compound & space group & system & functional & remark & result & experiment \\
\hline
ZrSn$_2$C$_3$ & Imm2 & - & GW (G₀W₀@r²SCAN) & - & computed lowest direct bandgap 1.685 eV & - \\
MgTiRhIn & F-43m & at the lattice parameters of MgTiRhAl & GW (G₀W₀@r²SCAN) & - & computed bandgap 1.07 eV & - \\
TaZnAl$_2$ & I-4m2 & - & PBEsol & - & ρ$_{0λ}$ averaged over transport directions 15.36 10⁻¹⁶ Ω m²; ρλ perpendicular to the c-axis 15.70 10⁻¹⁶ Ω m²; c-axis resistivity–mean free path product 14.71 10⁻¹⁶ Ω m²; Poisson's ratio (Voigt–Reuss–Hill average) 0.233; longitudinal sound velocity v$_l$ (polycrystalline) 5.597 km s⁻¹; transverse sound velocity v$_t$ of the polycrystalline aggregate 3.304 km s⁻¹ & - \\
TiSnTaSe6 & P3m1 & - & HSE06+D3(BJ) & - & computed bandgap 0.00 eV & - \\
MgY3O & Pm-3m & - & r²SCAN & - & density of electronic states g(E) within roughly 0.4 eV on either side of the Fermi level 0.592 states/eV per atom; Voigt–Reuss–Hill shear modulus 52.28 GPa; E$_{Hill}$ 126.7 GPa; frequency of the highest optical mode at Γ in the computed cell 354.0 cm^-1; Poisson's ratio (Voigt–Reuss–Hill average) 0.212; longitudinal sound velocity v$_l$ (polycrystalline) 5.633 km s⁻¹ & - \\
aluminum antimonate & P2$_1$ & - & SCAN & doubtful: it includes the strain energy of another functional's geometry & ΔE$_f$ -2.06 eV/atom & - \\
PdAlTe$_4$ & C2/m & biaxially strained by -2.4% in the (001) plane & PET-OMAD-S (machine-learned potential) & - & atomic volume 24.4 Å³/atom & - \\
CuGaGe & F-43m & - & rSCAN & - & density of electronic states g(E) within roughly 0.2 eV on either side of the Fermi level 0.302 states/eV per atom; Fermi-surface average of v$_F$ 11.44 10⁵ m/s & - \\
Ga2SiS & I-42d & - & HSE06 & - & computed bandgap 2.11 eV & - \\
ordered Ba$_{0.25}$Sr$_{0.75}$TiO$_3$ & P4/mmm & - & GW (G₀W₀@r²SCAN) & - & computed bandgap 3.34 eV & Ba0.25Sr0.75TiO3 (alloy, Pm-3m): band gap = 3.4 eV (film, UV-vis spectrophotometry) \\
ZrNi2Cu & I4/mmm & - & LAK & - & density of electronic states g(E) within roughly 0.2 eV on either side of the Fermi level 0.432 states/eV per atom; Fermi-surface average of v$_F$ 4.390 10⁵ m/s & - \\
V$_2$IrC & R3m & - & SOGGA & - & density of electronic states g(E) within roughly 0.2 eV on either side of the Fermi level 0.569 states/eV per atom; Fermi-surface average of v$_F$ 3.118 10⁵ m/s & - \\
Be$_2$C$_3$ & Pnnm & under uniaxial strain of +1.2% in the [010] direction & r²SCAN & - & energy difference ΔE with respect to the unstrained lattice 0.770 meV atom⁻¹; uniaxial stress σ (positive in tension) 2.485 GPa & - \\
ordered Zr$_{0.5}$Ti$_{0.5}$CuSi$_2$ & P4mm & - & PBEsol & - & bulk elastic modulus 144 GPa & - \\
MgCd3S4 & P-43m & -1.6% biaxial strain in the (001) plane & PET-OMat-S (machine-learned potential) & - & atomic volume 25.1 Å³/atom & - \\
Mg2SnGeN4 & I-4 & - & B3LYP & - & atomic volume 13.0 Å³/atom & - \\